Computed values

Formula  Symmetry  Case  Theory  Result  observed
lutetium oxysulfide  P6₃/mmc, No. 194  cell parameters taken from Sc₂O₂S  HSE06 hybrid DFT  calculated energy gap 4.32 eV  unstrained Lu2O2S (P-3m1): band gap 4.48 eV (powder, diffuse reflectance)
iron diboride  Pnma, No. 62  -  PET-OMAD-S (machine-learned potential)  average lattice thermal conductivity at 300 K 45.37 W/m-K; isotopically pure lattice thermal conductivity κ_pure at 300 K, averaged over x, y and z 47.04 W/m-K  -
Li₂HgGeS₂Se₂  C2, No. 5  -  DFT (PBEsol)  effective mass of electrons 0.17 m_0  -
Sr2ScLaIr  P4/mmm  -  HSE06 hybrid DFT  formation energy per atom 0.07 eV per atom  -
Ga₇PSb₆  I4̄m2, No. 119  -  DFT (PBEsol)  bulk modulus 54 GPa  -
Sc4Sb3Se  Cmmm  -  OFR2  formation energy per atom -1.22 eV per atom  -
Pb₂STe  R3̄m, No. 166  -  M06-SX  calculated direct band gap 0.980 eV  -
LiGaSbH  P3m1  -  r2SCAN meta-GGA  calculated energy gap 1.06 eV  -
NaLi₂AsBr₆  R3̄, No. 148  -  DFT-LDA  volume 24.6 Å3/atom  -
SrLaO₄  Cm, No. 8  -  r2SCAN meta-GGA  formation energy per atom -2.48 eV per atom  -
NbMo₅PtIr  Pmm2, No. 25  -  PET-MAD-S 1.6 (machine-learned potential)  VRH shear modulus G 73.04 GPa; VRH-averaged elastic modulus E 195.2 GPa; Poisson's ratio (Voigt–Reuss–Hill average) 0.336; polycrystalline longitudinal elastic wave velocity v_l 4.830 km s⁻¹; speed of sound (shear waves, polycrystal) 2.400 km s⁻¹; Θ_D (elastic) 320.1 K  -
NiZrO₃  R3̄, No. 148  -  mTASK  maximum atom-resolved spin moment 1.756 μB  -
Ca3Ag2Zn2P4  P-3m1  -  DFT (PBEsol)  average DOS within approximately ±0.4 eV of the Fermi level 0.101 states/eV per atom; VRH shear modulus G 38.86 GPa; VRH-averaged elastic modulus E 98.62 GPa; C11 147.9 GPa; C12 68.39 GPa; C13 34.28 GPa  -
cobalt arsenic sulfide  Pmn2₁, No. 31  under +3.6% shear between [010] and [001]  DFT (PBEsol)  minimum optical phonon frequency ω_min at the Γ point (imaginary modes negative) 155.9 cm-1  -
Sc₂MnFeAu₈  I4/mmm, No. 139  -  optB86b-vdW+SOC  net magnetic moment μ 0.59 Bohr magnetons per atom  -
Pb₂AlNbO₆  Fm3̄m, No. 225  cell parameters taken from Ba₂AlNbO₆  LDA (VWN)  calculated energy gap 2.61 eV  -